| crystal | symmetry | case | method | result | experiment |
|---|---|---|---|---|---|
| hexagonal ReB2 | P63/mmc | (10-10)-oriented surface, ReB2-terminated, with ReB2 beneath | r2SCAN | work function 4.7 eV | - |
| BiPbPd2 | Cm | (11-1)-oriented surface, Pb-terminated, with Pd beneath | r2SCAN | work function 4.3 eV | - |
| delafossite CuYO2 | R-3m | - | r2SCAN | nearest neighbours (Cu–O) 1.81 Å; nearest neighbours (Y–O) 2.28 Å | - |
| La3Ba4F17 | P1 | Mg_La, 1a position with (x, y, z) = (0.34, 0.21, 0.91) | r2SCAN with HSE06 band edges | zero phonon line (electron capture at charge 0) 7.28 eV; relaxation energy (electron capture at charge 0) 2.78 eV; mean phonon energy (electron capture at charge 0) 52 meV; lower bound on the Huang Rhys factor (electron capture at charge 0) 52.9; classical barrier to nonradiative capture (electron capture at charge 0) 1.82 eV; emission peak if radiative (electron capture at charge 0) 4.50 eV | - |
| NiTaB2 | Pnma | (101)-oriented surface, terminated by 2 Ni, with 2 B beneath | r2SCAN | work function 4.5 eV | - |
| Ca4GeSi | R-3m | (01-15) surface, ending in Ca over Ge, from the bulk band edges | HSE06 | electron affinity 2.7 eV | - |
| SnPO3F | P21/c | Pr on Sn's site, in the growth that favours it most | r2SCAN+rVV10 with HSE06 band edges | formation energy with Fermi level in mid gap 2.07 eV | - |
| HfGe | Fm-3m | (100) surface, ending in HfGe over HfGe | r2SCAN | tensile surface stress averaged over directions 2.7 N/m | - |
| cinnabar (HgS) | P3221 | In_Hg | HSE06 | transition level above valence band (+1/-1) 2.10 eV; transition level below conduction band (+1/-1) 0.20 eV | - |
| monoclinic Ga2O3 | - | (100)-oriented surface, O-terminated, with GaO beneath, from the bulk band edges | r2SCAN | electron affinity 4.3 eV | electron affinity 4 eV (single crystal, (100) face, photoemission spectroscopy) |
| anatase TiO2 | I41/amd | V_O-F_O complex | HSE06 | binding energy (positive if they attract) (F_O(+1) + v_O(+2) → F_O–v_O(+3)) -0.12 eV | - |
| NbAgRb2S4 | Fddd | (010)-oriented surface, terminated by 2 S, with Rb2AgNb beneath, from the bulk band edges | r2SCAN+rVV10 | ionization potential 5.6 eV | - |
| double perovskite TaYSr2O6 | - | H_i | HSE06 | transition level above valence band (+1/-1) 4.27 eV; transition level below conduction band (+1/-1) 1.20 eV | - |
| Cu5Ag2 | C2/m | neutral Ag vacancy, Ag-rich | r2SCAN | defect formation energy 0.9 eV | - |
| InNaK2Sb2 | Cmce | (130)-oriented surface, K-terminated, with Sb, K, NaIn, Sb, K and Sb beneath, from the bulk band edges | HSE06 | electron affinity 1.8 eV | - |
| Cu2CaF8 | I422 | (101)-oriented surface, F-terminated, with F beneath, from the bulk band edges | r2SCAN | ionization potential 10.0 eV | - |
| InCa3P3 | Pnma | V_P^0, 4c site (0.05, 0.25, 0.37), under P-rich conditions | r2SCAN | defect formation energy 2.4 eV | - |
| AlIn2N3 | Cmc21 | C_N, crystallographic site 8b, atomic coordinates (0.15, 0.18, 0.6) | r2SCAN with HSE06 band edges | emission width at 300 K (hole capture at charge -1) 0.36 eV | - |
| orthorhombic CdCu2GeS4 | - | Cr_Cu | r2SCAN with HSE06 band edges | zero phonon line (hole capture at charge 0) 0.92 eV; relaxation energy (hole capture at charge 0) 0.12 eV; emission peak if radiative (hole capture at charge 0) 0.80 eV; emission width at 300 K (hole capture at charge 0) 0.19 eV | - |
| Ni0.75Fe2.25Ge | Pm-3m | chemically disordered alloy | r2SCAN | volume 12 Å³ per atom | - |
| CuPt-type AgPt | - | (01-12)-oriented surface, AgPt-terminated, with AgPt beneath | r2SCAN | surface energy 1.3 J/m² | - |
| Ni2CaP2 | I4/mmm | (001)-oriented surface, terminated by a half layer of Ca, with P beneath | r2SCAN | outer atoms move out from slab middle (Ca) -0.11 Å | - |
| PdP2O6 | Pmna | (001) surface, ending in half a plane of O over 2 O and PdP2 | r2SCAN | outer atoms move out from slab middle (O) 0.03 Å | - |
| cubic Al3Zr | - | (110)-oriented surface, terminated by a half layer of ZrAl, with 2 Al beneath | r2SCAN | tensile surface stress averaged over directions 2.1 N/m | - |